DFT results

Within EV93, Ba incorporated on the Sr sublattice in Sr2MgPd3Ge4 (space group C222) (1 in 6) is found to have an electronic density of states near the Fermi level (within about 0.4 eV) of 0.484 states/eV per atom. Within GGA-PBEsol, a neutral Sc-on-Y antisite in YScIn2N4 (space group Cmmm) (32-atom cell) is found to have an electronic density of states near the Fermi level (within about 0.4 eV) of 0.079 states/eV per atom. Within r²SCAN, MgSc2Pt2 (space group P4/mbm) is found to have a calculated electronic band gap of 0.0 eV. Within HSE06, Y2IrNi(110) surface (space group Fm-3m) (4.8 Å film) (remark: doubtful: it includes the strain energy of another functional's geometry) is found to have a specific surface energy of 1.1 J/m2. Within GGA-PBEsol, HfFe2B2 (space group I4/mmm) is found to have an electronic density of states near the Fermi level (within about 0.4 eV) of 0.629 states/eV per atom and a largest atomic spin magnetic moment of 1.392 Bohr magnetons. C substituting for S (site 1 of 3) in Cu2HgSiS4 (space group Pmn21) (1 in 16) was studied in HSE06, where its substitution energy equals 4.4 eV. Mo2SSe2Te (space group Cm) was studied in r²SCAN+D3(BJ), where its lattice parameter a equals 27.21 Å, its cell parameter along the b axis equals 3.324 Å and its cell length c equals 5.742 Å. Co incorporated on the Cr sublattice in YbCr4Al8 (space group I4/mmm) (12.5% Co) was studied in PBEsol+SOC (remark: doubtful; 4f moments left out), where its electronic density of states near the Fermi level (within about 0.4 eV) equals 0.694 states/eV per atom, its total magnetization of the cell equals 5.495 Bohr magnetons, its largest atomic spin magnetic moment equals 1.765 Bohr magnetons and its max. abs. orbital moment on a single atom equals 0.028 Bohr magnetons. Within PET-OMAD-S (machine-learned potential), Hf4CuZn3(110) surface (space group P4/mmm) (6.8 Å film) is found to have a specific surface energy of 1.9 J/m2. A film, in (001) orientation, of ScNbGe (about 7 Å thick (on the ordered crystal's own axes), with As for the outermost Sc) was studied in BLYP, where its electronic density of states near the Fermi level (within about 0.2 eV) equals 0.317 states/eV per atom. Within HSE06, Ag incorporated on the Cu sublattice in cesium copper tribromide (space group C2221) (1 in 8) is found to have a calculated largest Eg near the Fermi energy of 3.280 eV and a calculated occupied-unoccupied gap of 0.668 eV. As measured, undoped CsCuBr3 (orthorhombic, face-sharing octahedral dimers, C2221) has a band gap of 1.8 eV (powder, 300 K, diffuse reflectance UV-Vis). MgV2ZrO6 (space group R3) was studied in HISS, where its calculated occupied-unoccupied gap equals 3.671 eV and its largest atomic spin magnetic moment equals 1.676 Bohr magnetons. Within SevenNet-0+D3(BJ) (machine-learned potential), Ba3CaLa2Nb2O12 (space group Pm) is found to have an E_f of -3.1 eV per atom. Hf6C5O(010) surface (space group C2/m) (14.6 Å film) was studied in r²SCAN+D3(BJ)-ATM, where its WF equals 3.7 eV. Ag incorporated on the Y sublattice in yttrium tetraboride (space group P4/mbm) (1 in 8) was studied in BEEF-vdW (remark: doubtful: it includes the strain energy of another functional's geometry), where its substitution energy equals 4.7 eV. Cl incorporated on the N sublattice in copper(I) tetracyanoborate (space group P-43m) (1 in 16) was studied in GGA-PBEsol, where its substitution energy equals 2.9 eV.